Calculated properties

1. Ni3Ag3Sb2 (P4mm): MACE-MPA-0 (machine-learned potential) V/N 16.5 Å³/atom
2. MgZnO₂ (Cmmm, no. 65), +0.8% isotropic strain within the (001) plane: DFT (PBE) (remark: without LO-TO splitting) ω_max(Γ) 569 cm-1
3. LuYO₃ (P3m1, no. 156), in the LaYO₃ lattice: DFT (PBE) ε(0) 118.8
4. gallium monotelluride (GaTe) (P6₃/mmc, no. 194), in the GaSe lattice: r2SCAN+D4 theoretical energy band gap 0.00 eV; vs experiment: unstrained GaTe (layered, C2/m): band gap = 1.8 eV (0 K)
5. BiSbTe₃, isolated sheet, +1% equibiaxial in-plane strain: DFT (PBEsol) average electron effective mass 0.09 mₑ
6. tetragonal NbRu, +1% [110] uniaxial strain: r2SCAN meta-GGA density of states N(E) averaged over approximately EF ± 0.2 eV 1.070 states/eV per atom, ⟨vF⟩ 4.930 10⁵ m/s
7. YTaO4 (I-4m2): MS2 (remark: doubtful: it includes the strain energy of another functional's geometry) E_form -3.22 eV/atom; vs experiment: YTaO4 (M' monoclinic, P2/c): formation enthalpy = -2067 kJ/mol, or -3.571 eV/atom (powder, 298 K, oxide melt solution calorimetry with literature oxide enthalpies)
8. Sc₂Se₂Te, isolated sheet, -0.75% equibiaxial in-plane strain: DFT (PBE) mean distance to the closest neighbouring atom 2.748 Å, vertical distance between the top and bottom atoms 6.521 Å, d_min(Sc–first shell) 2.623 Å, maximum distance from Sc to its first-shell neighbors 2.879 Å
9. rock-salt hafnium(III) nitride: PBE+SOC V/N 11.7 Å³/atom; vs experiment: volume = 11.53 Å³/atom (diffraction)
10. LaIrPb3 (I4mm): DFT (PBEsol) (remark: without LO-TO splitting) ω_max(Γ) 171 cm-1
11. NbP (I41md): MACE-MPA-0 (machine-learned potential) elastic constant C44 97.81 GPa, ν (Hill average) 0.271, longitudinal sound velocity vl (polycrystalline) 7.242 km s⁻¹, polycrystalline transverse sound velocity 4.058 km s⁻¹, Debye temperature from elastic constants 538.8 K; vs experiment: C44 = 109 GPa (tetragonal non-centrosymmetric, single crystal, 77 K, ultrasound pulse-echo)
12. NbV3Si3Ge (Pm), on the lattice of NbTi3Si3Ge: DFT (PBEsol) density of states N(E) averaged over approximately EF ± 0.2 eV 0.783 states/eV per atom